Calculated properties

According to PBEsol, α-cristobalite-like CO2 (-1.2% biaxial strain in the (001) plane) has a lowest optical-branch frequency at the BZ center (negative for an imaginary mode) of 168.6 cm-1, a mean high-frequency relative permittivity of 3.318, a long-wavelength refractive index n∞ averaged over polarisation directions of 1.821 and an extraordinary minus ordinary refractive index of 0.018. When unstrained CO2 (cubic) is measured, the refractive index is 1.4 (at 589 nm, solid CO2). At the SevenNet-l3i5+D3(BJ) (machine-learned potential) level, cubic K3Bi (+2% uniaxial strain along [110]) shows a lowest optical-branch frequency at the BZ center (negative for an imaginary mode) of 61.13 cm-1. According to r²SCAN+rVV10, rock salt YSe in Fm-3m, No. 225 (-2% biaxial strain in the (001) plane) has a density of states within about 0.2 eV of the Fermi energy of 0.460 states/eV per atom, an average Fermi velocity of 8.888 10⁵ m/s, an energy difference ΔE with respect to the unstrained lattice of 14.63 meV/atom and a mean in-plane stress (negative in compression) of -5.262 GPa. At the optB88-vdW level, Ca1 O9 Pb2 Ti3 in P4mm, No. 99 shows a calculated lowest direct bandgap of 2.663 eV. At the SevenNet-l3i5 (machine-learned potential) level, Ni1 Pd2 Si6 in Immm, No. 71 shows a Hill-averaged shear modulus GH of 12.60 GPa and a Hill-averaged Young's modulus of 36.71 GPa. According to GLLB-SC, Li2CdSiSe4 in I-4 (+2.4% biaxial strain in the (001) plane) has a calculated band gap of 4.14 eV. According to MACE-MPA-0 (machine-learned potential), Ba2 O6 Pb1 Zr1 in Fm-3m, No. 225 has a polycrystalline longitudinal elastic wave velocity vl of 5.596 km/s, a transverse wave speed cT in a polycrystalline solid of 3.091 km/s and a Debye temperature from elastic constants of 407.7 K. At the PBEsol level, Hf2 S6 Sr1 W2 in P4/mmm, No. 123 shows a mean atomic volume of 19.3 Å³/atom. At the PBE+D3(BJ) level, TiVCl6 in P-31m (+1.6% uniaxial strain along [0001], other dimensions held) shows a mean NN distance of 2.382 Å, a shortest Ti nearest-neighbour distance of 2.380 Å and a maximum distance from Ti to its first-shell neighbors of 2.380 Å. According to r2SCAN, Li2 O6 Ti1 W1 in P4/m, No. 83 (remark: doubtful: it includes the strain energy of another functional's geometry) has an enthalpy of formation of -2.56 eV/atom. According to PBEsol, Nb2 O5 in I4/mmm, No. 139 has a ρ of 3.367 g/cc, a mean NN distance of 1.904 Å, a unit-cell parameter a of 5.225 Å, a c-axis lattice parameter of 9.605 Å and a mean distance between the niobium site and the 5 closest atoms of 1.911 Å. In the lab, Nb2 O5 (phase not stated) shows a density of 4.568 g/cm³ (single crystal, specific gravity, crystals from hydrosulphate fusion). According to PET-OMat-S (machine-learned potential), Cu4 Ni2 Pt1 in R3m, No. 160 (+1% uniaxial strain along [0001]) has an energy difference ΔE with respect to the unstrained lattice of 0.836 meV/atom and a uniaxial stress σ (positive in tension) of 2.222 GPa. At the PET-OMat-S (machine-learned potential) level, Mn1 O6 Sr2 Ti1 in P4/mmm, No. 123 (remark: not the ground state; without LO-TO splitting) shows a highest phonon wavenumber at q = 0 (without LO–TO splitting) of 656 cm-1. According to r²SCANh, I1 P1 Zn2 in P3m1, No. 156 has a calculated lowest direct bandgap of 1.792 eV. According to rigid-ion Morse (force field), Cr2 Mg1 O4 in Cmc2_1, No. 36 (+0.5% uniaxial strain along [001]) has an energy difference ΔE with respect to the unstrained lattice of 0.233 meV/atom and a uniaxial stress σ (positive in tension) of 1.562 GPa. According to PBE, Mo1 Ni1 Si1 in F-43m, No. 216 has an enthalpy of formation of 0.01 eV/atom. According to GLLB-SC, Ga1 In1 N2 in Pmn2_1, No. 31 (+2% biaxial strain in the (001) plane) has a calculated band gap of 0.94 eV. Experiment gives In0.5Ga0.5N (alloy, wurtzite, P63mc) a band gap of 1.75 eV (film, 295 K, optical absorption). According to LDA, Nb1 S3 Se5 W3 in Pm, No. 6 (+2.4% biaxial strain in the (001) plane) has a density of states within about 0.4 eV of the Fermi energy of 0.241 states/eV per atom. According to PBEsol, Ge1 O8 Si3 in P-4m2, No. 115 has an average electron effective mass of 0.59 mₑ. According to PBEsol, C2 Co1 Ir1 Lu2 in Pmmm, No. 47 has a density of states within about 0.2 eV of the Fermi energy of 0.493 states/eV per atom. At the HSEsol level, pyrite-type SiO2 in Pa-3 shows a calculated band gap of 6.33 eV. Experiment gives SiO2 (amorphous, fused silica) a band gap of 8.9 eV. At the LAK level, Fe1 O3 Sb1 in R3c, No. 161 (spins ferromagnetic) shows a max. atomic spin moment ms of 4.198 μB. At the LDA level, NaCl-type NaBr shows a direction-averaged hole mass mh (harmonic mean) of 0.926 mₑ. At the vdW-DF-cx level, Au3 Fe2 Ni3 in P-4m2, No. 115 shows a net magnetization of 1.00 μB per atom.